DFT results

formula, symmetry, system, method, remark, result, experimental value
Pt2HgCoO4, "P2/m, no. 10", -, DFT (PBEsol), -, lattice parameter along the a axis 5.822 Å; lattice parameter b 2.806 Å; unit-cell edge length c 6.365 Å; mass density 12.17 g/cm3; ⟨dNN⟩ 1.936 Å; angle β between the conventional lattice vectors a and c 110.6 °, -
KNbO3, "Amm2, no. 38", -, DFT (PBE), -, calculated band gap 2.22 eV, -
Co3Fe, "P-3m1, no. 164", on the lattice of Co3Al, DFT (PBE), -, ⟨dNN⟩ 2.486 Å; average distance from the Fe site to its 12 nearest neighbors 2.546 Å, -
Pb2Si3C5, "Cm, no. 8", on the lattice of Sn2Si3C5, PBE0@PBE, -, calculated band gap 2.31 eV, -
omeiite (OsAs2), -, +1.5% biaxial strain in the (010) plane, DFT (LDA), without LO-TO splitting, highest Γ-point phonon frequency 317 cm⁻¹, -
TlSnF3, "Pm-3m, no. 221", -, SevenNet-l3i5 (machine-learned potential), -, cell volume per atom 21.0 Å³ per atom, -
TiSiC2, "P63mc, no. 186", +3.38% shear strain between [1-100] and [0001], DFT (PBE), -, CBM effective mass 0.38 m₀, -
In3AlP4, P-43m, -2.4% biaxial strain in the (001) plane, GW (G0W0 from PBEsol), -, calculated band gap 1.81 eV, "In3AlP4 (alloy, P63mc): band gap = 2.05 eV (nanostructure, 300 K, cathodoluminescence)"
Mn2Ir3Pt3B2, "P4mm, no. 99", -, MACE-MPA-0 (machine-learned potential), without LO-TO splitting, highest Γ-point phonon frequency 734 cm⁻¹, -
FePt3, "P4/mmm, no. 123", at 6 GPa, DFT (PBEsol), -, relative change in volume ΔV/V0 -2.133 %, -
Hf2NbMoN4, P3m1, "+1.6% biaxial strain in the (0001) plane, other dimensions held", DFT (PBE), -, ⟨dNN⟩ 2.267 Å; min. Hf–1NN distance 2.268 Å; longest Hf bond length in the first coordination shell 2.302 Å, -
ZnSiN2, "R3m, no. 160", -2.4% biaxial strain in the (0001) plane, PBE0@PBE, -, calculated band gap 2.97 eV, -